Computed values

| Formula | Symmetry | System | Functional | Remark | Result | observed |
|---|---|---|---|---|---|---|
| Al₄Ru₂CoCu | Amm2, orthorhombic | - | PET-OMat-S (machine-learned potential) | without LO-TO splitting | highest Γ-point phonon frequency 436 cm⁻¹ | - |
| Mo₂S₂SeTe | - | isolated sheet, both in-plane lattice constants changed by +0.8% | DFT (LDA) | - | CBM effective mass 0.54 m₀ | - |
| SnGe3Se3Te | Pm | +2.25% shear strain between [010] and [100] | rev-vdW-DF2 | - | CBM effective mass 0.19 m₀ | - |
| MgCdY₆Sn₄ | P4/mmm, tetragonal | - | DFT (LDA) | doubtful: it includes the strain energy of another functional's geometry | heat of formation -0.57 eV per atom | - |
| B20 MnSi | P213 | - | DFT (r2SCAN) | - | compression modulus 186 GPa | bulk modulus = 167 GPa (X-ray diffraction in a diamond anvil cell) |
| Nb2TaC2 | C2/c | - | r2SCAN+D3(BJ)-ATM | - | mean atomic volume 13.0 A^3/atom | - |
| AgLi2AsTe4 | I-42m | - | SG4 | - | mean atomic volume 29.0 A^3/atom | - |
| Zn₂Si₂As₃P | C2, monoclinic | - | LC-ωPBE | - | theoretical minimum direct band gap 5.943 eV | - |
| kyanite (Al₂SiO₅) | P1̄, triclinic | biaxial ε∥ = -1%, (001) plane | DD-r2SCANH | doubtful: a label or description may not fit the structure that was computed | theoretical bandgap 9.87 eV | unstrained Al2SiO5 (kyanite, P-1): band gap = 9.4 eV (300 K, normal-incidence specular reflectance) |
| Ge₃Si₆C₅ | R3m, rhombohedral | under 1 GPa | GFN1-xTB (tight binding) | doubtful: it relaxed to a cell whose proportions differ from the given one's by over 8% | mean atomic volume 14.1 A^3/atom | - |
| niobium monoxide | P4/nmm, tetragonal | - | DFT (r2SCAN) | - | lattice parameter along the a axis 2.860 Å; c 5.688 Å; mass density 7.773 g/cm³; average nearest-neighbour interatomic distance 2.171 Å | NbO (Pm-3m): density = 7.3 g/cm³ (X-ray) |
| Cd₂LuSbO₆ | C2/m, monoclinic | - | DFT (r2SCAN) | - | photon energy at which the absorption coefficient reaches 10 μm⁻¹ 3.953 eV; optical reflectivity at a wavelength of 589 nm 13.52 %; refractive index at 589 nm 2.163; extinction coefficient at 589 nm 0.002; refractive index at 193 nm 2.166; extinction coefficient at 193 nm 0.534 | - |